{"compound": "Sr6Sb3O2", "space_group": "No. 139", "system": "(101)-oriented surface, 9.7 Å thick", "method": "r2SCAN", "surface energy [J/m2]": 0.58}
{"compound": "Ag3ZnIn3", "space_group": "No. 194", "system": "(0001)-oriented surface, 8.9 Å thick", "method": "PBEsol", "work function [eV]": 4.24}
{"compound": "Ba2Ir2SnSi", "space_group": "P4mm", "method": "PBEsol", "lattice constant a [Å]": 4.270, "lattice constant c [Å]": 8.710}
{"compound": "TiPt8", "space_group": "I4/mmm", "method": "OFR2", "remark": "doubtful: it includes the strain energy of another functional's geometry", "formation energy [eV/atom]": -0.47}
{"compound": "Cu2ZnSnO4", "space_group": "No. 12", "system": "gallium-for-zinc substitution, site fraction 1/4", "method": "SevenNet-l3i5 (machine-learned potential)", "substitution energy [eV]": -0.57}
{"compound": "beta-Co", "method": "MEAM (force field)", "volume [Å³/atom]": 11.1, "experimental value": "volume 11.13 Å³/atom (diffraction)"}
{"compound": "Mn6Sn2CN", "space_group": "C2/m", "method": "PBEsol", "density [g/cm³]": 8.098, "mean distance to the nearest neighbour [Å]": 2.069, "lattice constant a [Å]": 10.42, "lattice constant b [Å]": 2.957, "lattice constant c [Å]": 7.896, "β of the conventional cell [°]": 90.15}
{"compound": "K3Na3Bi2", "space_group": "No. 156", "system": "(11-20)-oriented surface, 11.3 Å thick", "method": "HSEsol", "theoretical band gap [eV]": 0.54}
{"compound": "BaAu2GaSi", "space_group": "No. 129", "system": "neutral silicon vacancy defect, supercell size: 30 atoms", "method": "HSE06", "density of states within about 0.4 eV of the Fermi level [states/eV per atom]": 0.359}
{"compound": "HfGe3Si2N8", "space_group": "C2/m", "method": "M06-SX", "theoretical widest gap near the Fermi level [eV]": 2.833, "theoretical gap between filled and empty levels [eV]": 2.833}
{"compound": "Fe6GaGe", "space_group": "P-6m2", "system": "neutral N interstitial, 24-atom cell", "method": "MS-B86bl", "density of states within about 0.4 eV of the Fermi level [states/eV per atom]": 0.617, "spin polarisation near the Fermi level [%]": -21.41, "net spin moment of the cell [μB]": 40.49, "largest spin moment on one atom [μB]": 2.452}
{"compound": "K2TiBr4I2", "space_group": "No. 12", "system": "(001)-oriented surface, 6.2 Å thick", "method": "MS0", "ionization energy [eV]": 6.26}
{"compound": "Sc5Al3", "space_group": "No. 12", "system": "gallium-for-aluminum substitution (next to 12 Sc), site fraction 1/12", "method": "PBEsol", "remark": "doubtful: it relaxed to a cell whose proportions differ from the given one's by over 8%", "density of states within about 0.4 eV of the Fermi level [states/eV per atom]": 1.039}
{"compound": "InGa3AsPSb2", "space_group": "No. 24", "method": "LDA", "remark": "doubtful: it includes the strain energy of another functional's geometry", "formation energy [eV/atom]": -0.17}
{"compound": "Ta3W", "space_group": "R-3m", "system": "(0001) surface, 4.7 Å film", "method": "r2SCAN+SOC", "remark": "doubtful: it includes the strain energy of another functional's geometry", "surface energy [J/m2]": 3.21}
{"compound": "Hg3Zn2Te5", "space_group": "No. 44", "system": "(010)-oriented surface, 11.2 Å thick", "method": "r2SCAN", "electron affinity [eV]": 4.04}